Calculations on rhombohedral CoI3 [R-3, rhombohedral] (at a pressure of 6 GPa) with vdW-DF-cx yield a V/N of 25.5 A^3/atom.

Calculations on monoclinic InHg2AgSe3S [Cm, monoclinic] with r2SCAN+SOC yield a V/N of 27.7 A^3/atom.

With PBEsol, we obtain for monoclinic Sn2Si3 [Cm, monoclinic] a V/N of 25.0 A^3/atom.

Calculations on monoclinic Zr2HfN [C2, monoclinic] (uniaxial strain ∥ [100]: +0.5%) with r2SCAN yield a V/N of 18.0 A^3/atom.

With BEEF-vdW, we obtain for orthorhombic Zn2CdS2Te [Imm2, orthorhombic] a V/N of 25.4 A^3/atom.

When unstrained CoSi2 (Fm-3m) is measured, the volume is 12.87 Å³/atom (diffraction). Calculations on CaF2-type cobalt disilicide (-1% (001) biaxial strain) with LAK yield a V/N of 12.6 A^3/atom.

With HSE06, we obtain for orthorhombic WZr2Si6 [C222, orthorhombic] a V/N of 15.2 A^3/atom.

With SevenNet-l3i5 (machine-learned potential), we obtain for hexagonal GaPt2Al4Ge [P-6m2, hexagonal] a V/N of 16.7 A^3/atom.

In the lab, ZrMo2O8 (C2/c) shows a volume of 13.00 Å³/atom (diffraction). With r2SCAN, we obtain for monoclinic zirconium molybdate [C2/c, monoclinic] a V/N of 13.1 A^3/atom.

With r2SCAN+D4, we obtain for monoclinic Ga2ZnSrO5 [C2, monoclinic] a V/N of 12.7 A^3/atom.

With PET-OMat-S (machine-learned potential), we obtain for monoclinic Ti3HfC2 [Pm, monoclinic] a V/N of 14.1 A^3/atom.

Calculations on rhombohedral Ca2PCl [R-3m, rhombohedral] with PET-OMAD-S (machine-learned potential) yield a V/N of 24.5 A^3/atom.

Calculations on hexagonal Au3BaB2 [P6/mmm, hexagonal] with r2SCAN+SOC yield a V/N of 16.7 A^3/atom.

With AM05, we obtain for trigonal V5Nb [P-3m1, trigonal] a V/N of 13.8 A^3/atom.

Calculations on triclinic Sn2CdZnP3Sb [P1, triclinic] with PBEsol yield a V/N of 25.6 A^3/atom.

Calculations on monoclinic Mo3Te2SSe3 [Cm, monoclinic] with r2SCAN+rVV10 yield a V/N of 22.0 A^3/atom.